Computed values

Formula; Symmetry; System; Method; Result; expt.
Re₃MoO₁₂; P4/mmm, No. 123; -; PET-MAD-S 1.6 (machine-learned potential); softest optical mode frequency at q = 0 (negative if unstable) -71.89 cm^-1; -
Cu₂ScGaO₄; P3̄m1, No. 164; -; DFT (LDA); softest optical mode frequency at q = 0 (negative if unstable) 54.11 cm^-1; -
Sn₂TiGeS₄Se₄; C2, No. 5; -; PET-OMAD-S (machine-learned potential); softest optical mode frequency at q = 0 (negative if unstable) 41.53 cm^-1; -
rorisite (CaFCl); P4/nmm, No. 129; P = 2.5 GPa; DFT-PBEsol; "softest optical mode frequency at q = 0 (negative if unstable) 153.9 cm^-1; orientationally averaged electronic relative permittivity εr,∞ 3.203; static refractive index n(0) averaged over directions 1.790; Δn (ne − no) -0.032"; CaFCl (P4/nmm) at ambient pressure: refractive index 1.635 (at 589 nm, along c)
TlGaS₂; P6̄m2, No. 187; -; PBE+D4; softest optical mode frequency at q = 0 (negative if unstable) 27.94 cm^-1; -
TiGeC₂; P6₃mc, No. 186; -; PET-OMat-S (machine-learned potential); softest optical mode frequency at q = 0 (negative if unstable) 80.24 cm^-1; -
MgAl2HfO6; Imm2; -; SevenNet-l3i5 (machine-learned potential); softest optical mode frequency at q = 0 (negative if unstable) -105.7 cm^-1; -
HgZnS2; P3m1; -; Stillinger-Weber (force field); softest optical mode frequency at q = 0 (negative if unstable) 74.55 cm^-1; -
Sc₂YAlO₆; R3, No. 146; -; SevenNet-l3i5 (machine-learned potential); softest optical mode frequency at q = 0 (negative if unstable) 170.8 cm^-1; -
InN; -; -; PET-MAD-S 1.6 (machine-learned potential); softest optical mode frequency at q = 0 (negative if unstable) 87.64 cm^-1; -
ordered In₀.₅Ga₀.₅P; P3m1, No. 156; -; DFT (LDA); softest optical mode frequency at q = 0 (negative if unstable) 61.08 cm^-1; -
InF₃; R3̄c, No. 167; P = 5 GPa; AM05; softest optical mode frequency at q = 0 (negative if unstable) 85.51 cm^-1; -